Computed values

L10 NiFe (P4/mmm), (101) surface, 6.1 Å film by DFT (PBE) => vacuum work function 4.72 eV
C14 Al2Hf (#194), (10-10) surface, t_film = 13.5 Å by DFT (PBEsol) => vacuum work function 3.95 eV
MnP-type IrSi (Pnma), (100) surface, 11.1 Å film by DFT-LDA => vacuum work function 5.03 eV; vs lab value: IrSi (Pnma): work function = 5.08 eV (photoemission in UHV)
Ta-Al compound TaAl (#187), (11-20) surface, t_film = 7.3 Å by DFT (r2SCAN) => vacuum work function 3.86 eV
molybdenum rhenium sulfide MoReS4 (#8), 2D form, 1 layer thick by PBE+D3(BJ) => vacuum work function 4.48 eV
AuCu (P-6m2), (11-20) surface, 4.3 Å film by PBEsol+D3(BJ) => vacuum work function 4.66 eV
half-Heusler BiCuMg, (110) surface, t_film = 9.0 Å by PBE+D3(BJ) => vacuum work function 3.92 eV
TaW (Cmmm), (100) surface, 11.3 Å film by vdW-DF => vacuum work function 3.46 eV
MnP-type NiGe, (100) surface, t_film = 10.8 Å by DFT (PBE) => vacuum work function 4.62 eV
Nb2CN (#59), (001) surface, t_film = 6.3 Å by DFT (r2SCAN) => vacuum work function 3.24 eV
PdSe2 (Pa-3), (010) surface, 6.3 Å film by DFT (PBE) => vacuum work function 5.11 eV; vs lab value: PdSe2 (puckered pentagonal layered, Pbca): work function = 4.88 eV (film, 20 layers, Kelvin probe force microscopy)
tantalum nitride TaN, film, in (11-20) orientation,, approximately 7 Å thick by DFT (PBE) => vacuum work function 4.00 eV
lithium magnesium arsenide LiMgAs (#129), (100) surface, t_film = 5.9 Å by rev-vdW-DF2 => vacuum work function 4.10 eV
Ti, (0001) film, about 9 Å thick, with Nb for the outermost Ti by DFT (PBE) => vacuum work function 4.82 eV
cobalt platinum silicide CoPtSi2 (#31), (100) surface, t_film = 6.8 Å by DFT (r2SCAN) => vacuum work function 4.86 eV
vanadium cobalt boride VCoB2 (#119), (100) surface, t_film = 5.9 Å by DFT (PBEsol) => vacuum work function 4.63 eV
Pt-Sn compound PtSn4 (#68), (001) surface, t_film = 9.6 Å by DFT (PBEsol) => vacuum work function 4.38 eV; vs lab value: PtSn4 (orthorhombic PtSn4, Ccce): work function = 4.7 eV (film, (010) face, photoemission secondary electron cut-off)
RhAl3 (P-6m2), (11-20) surface, 7.3 Å film by DFT (PBEsol) => vacuum work function 4.22 eV
CoNiGeSi (Pmc21), (010) surface, 5.9 Å film by DFT (r2SCAN) => vacuum work function 4.30 eV
MoGe2 (Pnma), (010) surface, 7.0 Å film by DFT (PBEsol) => vacuum work function 4.59 eV
B1 ZnO, (110) surface, t_film = 10.7 Å by PBE+D3 => vacuum work function 5.17 eV; vs lab value: ZnO (P63mc): work function = 4.6 eV
Mg-Cd-Pb compound Mg10CdPb (#189), (10-10) surface, t_film = 14.3 Å by DFT-LDA => vacuum work function 2.98 eV
W2MoSi6 (C222), (001) surface, 19.8 Å film by DFT (PBEsol) => vacuum work function 4.35 eV
ordered PdGe0.5Si0.5 (#31), (100) surface, t_film = 6.9 Å by DFT (PBEsol) => vacuum work function 4.64 eV